{"compound": "ordered Zr0.5Ti0.5O2 (100) surface", "space_group": "I-4m2", "system": "3.9 Å slab", "method": "HSE03", "ionization potential [eV]": 8.08}
{"compound": "Nb2HfCN2", "space_group": "Imm2", "method": "GGA-PBEsol", "a [Å]": 3.136, "b-axis length [Å]": 4.402, "unit-cell parameter c [Å]": 9.573, "ρ [g cm⁻³]": 10.16, "average nearest-neighbor distance [Å]": 2.194, "minimum atomic pair distance r_min [Å]": 2.178}
{"compound": "PtCu3", "space_group": "Pm-3m", "method": "optB86b-vdW", "N(E) within ~0.4 eV of E_F [states/eV per atom]": 0.412}
{"compound": "1T-HfSe2", "space_group": "P-3m1", "system": "two-dimensional structure, 1 monolayer", "method": "PBE0@PBE", "CBM depth below vacuum [eV]": 4.31}
{"compound": "ordered Ga0.5Al0.5N (11-20) surface", "space_group": "P3m1", "system": "9.5 Å slab", "method": "r²SCAN", "remark": "doubtful: it includes the strain energy of another functional's geometry", "γ_surf [J m-2]": 2.22}
{"compound": "InGaSe2", "space_group": "P-3m1", "system": "sheet, 1 layer", "method": "LDA", "energy of cleavage [J m-2]": 0.15}
{"compound": "ordered ZnS0.4Se0.4Te0.2", "space_group": "I-4m2", "method": "Stillinger-Weber (force field)", "bulk elastic modulus [GPa]": 84}
{"compound": "Y3La5O8H8", "space_group": "P-4m2", "method": "vdW-DF-cx", "harmonic mean of the directional hole effective masses [m_0]": 0.839}
{"compound": "FeSe (10-10) surface", "space_group": "P6_3/mmc", "system": "9.7 Å slab", "method": "GGA-PBEsol", "WF [eV]": 4.96, "lab value": "FeSe (P4/nmm): work function 5.05 eV (on the (001) face, by laser photoemission, on a cleaved crystal)"}
{"compound": "PtMnAs (110) surface", "space_group": "F-43m", "system": "6.3 Å slab", "method": "GGA-PBEsol", "γ_surf [J m-2]": 1.29}
{"compound": "ordered W0.5Mo0.5Ge0.5Si1.5 (110) surface", "space_group": "P4mm", "system": "4.6 Å slab", "method": "GGA-PBEsol", "N(E) within ~0.2 eV of E_F [states/eV per atom]": 0.774}
{"compound": "Ga4ZnNi (100) surface", "space_group": "C2/m", "system": "6.7 Å slab", "method": "GGA-PBEsol", "average nearest-neighbor distance [Å]": 2.398, "extent of the slab's atomic coordinates along the surface normal [Å]": 4.854, "minimum atomic pair distance r_min [Å]": 2.337}